Calculated properties

- C (No. 227): optB88-vdW calculated band gap 4.30 eV [measured: band gap = 5.5 eV (diamond)]
- Ti4Ta3VC8 (C2/m): rVV10 (remark: doubtful: the average over energy may be far from the value at the Fermi level itself, and can even change the other way) N(E) within ~0.4 eV of EF 0.350 states/eV per atom
- ordered ZnSe₀.₅S₀.₅ (No. 156), +1% axial strain in the [112̄0] direction: GGA-PBEsol average transverse strain -0.295 %
- Cu₂In (No. 194), constrained to the Au₂In lattice: rev-vdW-DF2 N(E) within ~0.2 eV of EF 0.313 states/eV per atom
- rock salt GdN: r2SCAN meta-GGA N(E) within ~0.2 eV of EF 0.029 states/eV per atom, near-EF spin polarization 99.95 %, maximum atom-resolved spin moment 6.791 Bohr magnetons [measured: GdN (Fm-3m): ordered moment = 7 μB (film, 79.4 nm, for Gd, SQUID saturation magnetisation)]
- Ag2SiO3 (Pmmn): GGA-PBEsol Voigt–Reuss–Hill shear modulus 30.24 GPa, VRH Young's modulus 83.42 GPa, isotropic Poisson ratio (VRH) 0.380, longitudinal acoustic velocity (polycrystalline average) 4.929 km/s, polycrystalline transverse sound velocity 2.172 km/s, Debye characteristic temperature from elastic data 313.7 K
- Hf₂ZrS₆ (No. 164), +1.5% axial strain in the [11̄00] direction: HSE06@PBE calculated direct gap Eg,dir 2.493 eV
- CaTiO₃ (No. 99): SevenNet-l3i5+D3(BJ) (machine-learned potential) atomic volume 11.8 A^3/atom [measured: CaTiO3 (Pnma): volume = 11.18 Å³/atom (diffraction)]
- ilmenite NiTiO3 (R-3), -1.2% uniaxial strain along [1-100]: GGA-PBE (remark: doubtful) conduction-band effective mass 2.46 mₑ
- MgAg₂ (No. 71): PET-MAD-S 1.6 (machine-learned potential) atomic volume 17.8 A^3/atom
- spinel CdIn2O4 (Fd-3m): GGA-PBEsol theoretical density 6.907 g/cm³, average nearest-neighbor distance ⟨dNN⟩ 2.191 Å, cell parameter a 9.209 Å, mean bond length between the In site and its 6 nearest neighbours 2.190 Å [measured: density = 6.92 g/cm³ (spinel, powder), a = 9.167 Å (spinel)]
- MoReS4, sheet, +1% biaxial strain in its plane: optB88-vdW N(E) within ~0.2 eV of EF 0.600 states/eV per atom, elastic strain energy 1.845 meV per atom, avg. in-plane σ2D (tension > 0) 0.843 N/m
- sinoite (Si₂N₂O), (001)-plane biaxial strain: -3%: r2SCAN meta-GGA calculated direct gap Eg,dir 6.259 eV
- Sr₂ZrHfO₆ (No. 123): SevenNet-l3i5 (machine-learned potential) atomic volume 14.5 A^3/atom
- Y₂ScInN₄ (No. 12), -1.2% axial strain in the [001] direction: GGA-PBEsol cell parameter a 10.95 Å, b lattice parameter 3.358 Å, unit-cell edge length c 5.738 Å, theoretical density 6.288 g/cm³, average nearest-neighbor distance ⟨dNN⟩ 2.311 Å, shortest bond length from In to its first coordination sphere 2.367 Å
- Cu₂ZnSnSSe₃ (No. 8), +3% equibiaxial strain in (001), other strain components zero: GGA-PBEsol average nearest-neighbor distance ⟨dNN⟩ 2.393 Å, shortest bond length from Sn to its first coordination sphere 2.520 Å, longest Sn bond length in the first coordination shell 2.624 Å
- Na₂PtO₂ (No. 71), (001)-plane biaxial strain: +1.2%: PET-OMAD-S (machine-learned potential) atomic volume 13.8 A^3/atom [measured: unstrained Na2PtO2 (Immm): volume = 13.71 Å³/atom (diffraction)]
- CdZn₂S₂Se (No. 156), (0001)-plane biaxial strain: +2.4%: MACE-MPA-0+D3(BJ) (machine-learned potential) elastic strain energy 8.133 meV per atom, average in-plane normal stress (+ tensile, − compressive) 2.372 GPa
- MgSnSb2 (R3m): DFT-LDA enthalpy of formation -0.06 eV atom⁻¹
- Ba₂TiSnO₆ (No. 123), (110)-plane biaxial strain: +3%: rigid-ion Morse (force field) atomic volume 13.9 A^3/atom
- Zr₂InC MAX phase (No. 194), -1% axial strain in the [0001] direction: GGA-PBEsol N(E) within ~0.2 eV of EF 0.290 states/eV per atom, elastic strain energy 1.230 meV per atom, applied uniaxial stress (σ > 0 for tension) -2.118 GPa
- LiCo₃O₆ (No. 12), (001)-plane biaxial strain: +1%: vdW-DF-C09 maximum atom-resolved spin moment 0.537 Bohr magnetons, elastic strain energy 2.525 meV per atom, average in-plane normal stress (+ tensile, − compressive) 3.943 GPa
- Co₂NiCu (No. 25), (001)-plane biaxial strain: -3.6%: GGA-PBE net magnetization 0.94 μB per atom
- NbCrGe (No. 189): MACE-MPA-0 (machine-learned potential) atomic volume 14.9 A^3/atom
- Ru₃Cu (No. 25): PET-OMat-S (machine-learned potential) enthalpy of formation 0.23 eV atom⁻¹
- AlIn5As6 (Cm), -1% uniaxial strain along [010]: GGA-PBEsol cell parameter a 7.388 Å, b lattice parameter 12.62 Å, unit-cell edge length c 7.388 Å, theoretical density 5.381 g/cm³, average nearest-neighbor distance ⟨dNN⟩ 2.554 Å, shortest bond length from As to its first coordination sphere 2.472 Å
- Ga₃PAsSb (No. 44), +2.4% axial strain in the [001] direction: HSE06@PBE calculated direct gap Eg,dir 0.892 eV
- Sr₂PdAu₃Ge₄ (No. 21): GGA-PBEsol atomic volume 20.6 A^3/atom
- Hg2Nb2O7 (Fd-3m): GGA-PBEsol cell parameter a 10.45 Å, theoretical density 8.128 g/cm³, average nearest-neighbor distance ⟨dNN⟩ 2.050 Å, shortest bond length from Nb to its first coordination sphere 1.970 Å, longest Nb bond length in the first coordination shell 1.970 Å
- RbNiCl3 (P63/mmc): HSE06 hybrid DFT calculated band gap 3.98 eV
- β-cristobalite SiO₂ (No. 227): r2SCANh calculated direct gap Eg,dir 6.850 eV [measured: SiO2 (P42/mnm): optical gap = 8.75 eV (single crystal, 290 K, optical absorption threshold)]
- Bi₂Mn₂O₃Se₂ (No. 139), +2% axial strain in the [100] direction: GGA-PBE (remark: not the ground state) N(E) within ~0.2 eV of EF 0.322 states/eV per atom, near-EF spin polarization 0.87 %, maximum atom-resolved spin moment 3.534 Bohr magnetons, elastic strain energy 1.910 meV per atom, applied uniaxial stress (σ > 0 for tension) 1.783 GPa